Calculated properties

Ta3NaK2O9 in P-3m1, (0001) biaxial strain, ε = -0.8%
functional: DFT-HSE06
theoretical band gap E_g: 3.58 eV

Ga3Ni4Fe in P4/mmm
functional: DFT-PBEsol
density of electronic states g(E) within roughly 0.2 eV on either side of the Fermi level: 0.699 states/eV per atom
DOS spin polarization near E_F: -33.02 %
maximum local spin moment: 2.715 μB

SrPdGe3 in I4mm
functional: DFT (LDA)
atomic volume: 19.6 Å³ per atom

AlCdCuSe3 in Cm
functional: evGW0@r2SCAN
theoretical band gap E_g: 1.02 eV

Fe3Ir4Co in I4/mmm
functional: DFT-PBEsol
remark: doubtful
formation enthalpy: -0.02 eV/atom

Sc3S4 in C2/m, -2.25% biaxial strain in the (010) plane, other dimensions held
functional: DFT-r2SCAN
theoretical band gap E_g: 0.00 eV

AgBiTe2 in P4/mmm
functional: MS0
atomic volume: 28.9 Å³ per atom
measured: AgBiTe2 (P-3m1): volume = 29.89 Å³/atom (diffraction)

CaLi2AsP in Cm
functional: TASK
theoretical band gap E_g: 0.39 eV

Zr4Ga3Al in Pmm2
functional: optB86b-vdW
density of electronic states g(E) within roughly 0.2 eV on either side of the Fermi level: 0.655 states/eV per atom

MgRb2Cl2Br2 in I4/mmm
functional: SevenNet-l3i5 (machine-learned potential)
C44: 2.66 GPa
VRH Poisson's ratio: 0.333
polycrystalline P-wave velocity: 2.870 km/s
polycrystalline shear wave velocity: 1.438 km/s
Θ_D (elastic): 151.2 K

PtCoW2 in Pmmm, with the lattice vectors of W2IrPt
functional: DFT-PBEsol
VRH Poisson's ratio: 0.303
polycrystalline P-wave velocity: 4.609 km/s
polycrystalline shear wave velocity: 2.452 km/s
Θ_D (elastic): 331.4 K

HfPbO3 in Amm2
functional: DFT-PBEsol
hole effective mass (harmonic mean over directions): 0.572 m_e

Pb4H6Cl10Si4 in P-1, at a pressure of 1.5 GPa
functional: GLLB-SC
effective mass of electrons: 0.83 m_e

CuCo4Ta in F-43m, (001) biaxial strain, ε = +1.5%
functional: DFT-PBEsol
ρ: 11.38 g/cm^3
average nearest-neighbour interatomic distance: 2.418 Å
minimum first-shell distance around Ta: 2.680 Å
longest Ta bond length in the first coordination shell: 2.834 Å
strain component in the direction normal to (001): -1.451 %

Xe in Im-3m, applied [001]–[110] shear of +3.6%
functional: DSH
theoretical minimum vertical band gap: 10.25 eV
measured: unstrained Xe (Fm-3m): band gap = 9.28 eV (experimental value quoted from Haensel et al.)

BiZr6Ti in R-3
functional: MACE-MPA-0 (machine-learned potential)
atomic volume: 22.4 Å³ per atom